YPt2Cu6Au4 (Immm, orthorhombic) by r²SCAN → formation energy -0.32 eV atom⁻¹
Mg2SnTe3 (P63/mmc, hexagonal) by r²SCAN+rVV10 → B0 50 GPa
Ti4NiGa10Ge (I4/mmm), (001) surface, no spin by r²SCAN → work function φ 4.38 eV
Sc6HfZr2N6 (P-31m, trigonal) by r²SCAN+rVV10 → mass density 5.57 g/cc, decomposition energy (negative if stable) 75 meV atom⁻¹, atomisation energy per atom 6.59 eV atom⁻¹, DOS(EF) 0.32 per eV per atom
KSnP (R3m) by HSE06+D3 → formation energy -0.43 eV atom⁻¹
CmSi62P (R3m, rhombohedral) by r²SCAN → mass density 2.56 g/cc, decomposition energy (negative if stable) 78 meV atom⁻¹, atomisation energy per atom 4.61 eV atom⁻¹
AgCu2SbTe4 (I-42m, tetragonal) by r²SCAN+rVV10 → net magnetic moment μ 0.00 μB per atom
YCu6Al6 (Immm) by r²SCAN → net magnetic moment μ 0.00 μB per atom
TiPtB (P-3m1, trigonal) by r²SCAN → formation energy -0.87 eV atom⁻¹
Ru5ZnAl7 (P-1, triclinic) by r²SCAN → volume 13.5 Å3/atom
silver tantalate (R-3c, rhombohedral) by HSE06 → volume 12.2 Å3/atom; vs experimental value: AgTaO3 (R3c): volume = 12.10 Å³/atom (diffraction)
wurtzite MgTe (P63mc), (10-10) surface, atoms: as cut by r²SCAN+rVV10 → semilocal ionization energy 5.27 eV, EA (semi-local DFT) 2.12 eV
Cu2RuO5 (I4mm, tetragonal) by r²SCAN+U+rVV10 → formation energy -0.75 eV atom⁻¹
Ba2Mo2O4(OH)F7 (P1) by r²SCAN → calculated electronic band gap 3.79 eV
La2SiO4Se (Pbcm, orthorhombic) by HSE06 → calculated electronic band gap 3.81 eV
ZrTi2Ta2MoO14 (P21/m) by r²SCAN+rVV10 → net magnetic moment μ 0.00 μB per atom